First-principles data

## Pd3WS3Se2 (#8)
DFT-PBEsol results
remark: without LO-TO splitting
highest Γ-point phonon frequency: 397 cm⁻¹

## CsAuCdSe2 (#67), +0.75% biaxial strain in the (001) plane
DFT-PBEsol results
lowest Γ-point phonon frequency excluding acoustic modes (imaginary reported as negative): 27.25 cm⁻¹
ε∞ (isotropic average): 5.939
direction-averaged n(0): 2.437

## K2BaSnI6 (#146), +0.8% uniaxial strain along [11-20]
DFT-r2SCAN results
cell volume per atom: 49 Å³/atom

## Cu2SbTe (#38)
MACE-MPA-0 (machine-learned potential) results
remark: without LO-TO splitting
highest Γ-point phonon frequency: 184 cm⁻¹

## Ag2GeS3 (#9), +1% biaxial strain in the (010) plane
HSE03 results
theoretical min. direct gap: 1.356 eV
observed: unstrained Ag2GeS3 (Cmc21): smallest direct gap 2.13 eV (powder, UV-vis diffuse reflectance)

## CsAuS3 (#15)
DFT-PBEsol results
enthalpy of formation: -0.5 eV/atom

## wolframite-type InVO4 (P2/c), +3% biaxial strain in the (001) plane, other dimensions held
DFT-PBEsol results
lowest Γ-point phonon frequency excluding acoustic modes (imaginary reported as negative): 64.30 cm⁻¹
ε∞ (isotropic average): 6.933
direction-averaged n(0): 2.633

## YAlO3 (yttrium monoaluminate) (#156), -3% biaxial strain in the (0001) plane
DFT-r2SCAN results
perpendicular strain ε⊥ along the (0001) normal: 4.069 %

## SrZn2GaSi (#107)
HISS results
lowest Γ-point phonon frequency excluding acoustic modes (imaginary reported as negative): 92.06 cm⁻¹

## InAlBSb3 (#8)
DFT-HSE06 results
theoretical min. direct gap: 0.585 eV

## Sc2AgGa (#123)
DFT-HSE06 results
remark: doubtful: it includes the strain energy of another functional's geometry
enthalpy of formation: -0.5 eV/atom

## AgZnSH (#166)
DFT-PBEsol results
elastic-constant Debye temperature TD: 166.5 K

## LaH2Br (#166), at 4.5 GPa
DFT (LDA) results
lowest Γ-point phonon frequency excluding acoustic modes (imaginary reported as negative): 49.31 cm⁻¹

## V2S (#129)
r2SCAN+D3(BJ) results
cell volume per atom: 14 Å³/atom

## Ge7Si3 (#160), +2.4% biaxial strain in the (11-20) plane, other dimensions held
DFT-HSE06 results
theoretical min. direct gap: 0.954 eV
strain energy: 15.25 meV atom⁻¹
average in-plane stress (tensile positive): 4.386 GPa

## Ba3STe2 (#139)
PET-MAD-S 1.6 (machine-learned potential) results
VRH shear modulus G: 21.03 GPa
VRH Young's modulus: 52.23 GPa
second-order elastic constant C11: 60.25 GPa
second-order elastic constant C12: 29.06 GPa
second-order elastic constant C13: 10.77 GPa
second-order elastic constant C33: 81.61 GPa

## HfPbGe2O8 (C2/m)
r2SCAN-L results
hole conductivity effective mass (directional harmonic mean): 1.745 mₑ

## WIrO4 (#65)
DFT-PBEsol results
enthalpy of formation: -1.4 eV/atom

## zinc-blende BP (F-43m), -1.6% uniaxial strain along [001]
optB88-vdW results
lowest Γ-point phonon frequency excluding acoustic modes (imaginary reported as negative): 812.9 cm⁻¹

## TiNbO4 (#65)
DFT-r2SCAN results
cell volume per atom: 11 Å³/atom

## Ta2BeNb3 (R-3m)
LAK results
near-Fermi-level density of states (DOS, window half-width ≈ 0.2 eV): 0.805 states/eV per atom

## W3NbMo2Ru3Ni3 (#2)
PET-OMat-S (machine-learned potential) results
cell volume per atom: 14 Å³/atom

## 2H-copper aluminum dioxide (#194), +1.6% biaxial strain in the (10-10) plane, other dimensions held
HSEsol results
theoretical min. direct gap: 3.887 eV
strain energy: 8.477 meV atom⁻¹
average in-plane stress (tensile positive): 8.368 GPa

## Pt2NiCuAl2 (#160)
DFT-HSE06 results
near-Fermi-level density of states (DOS, window half-width ≈ 0.2 eV): 0.296 states/eV per atom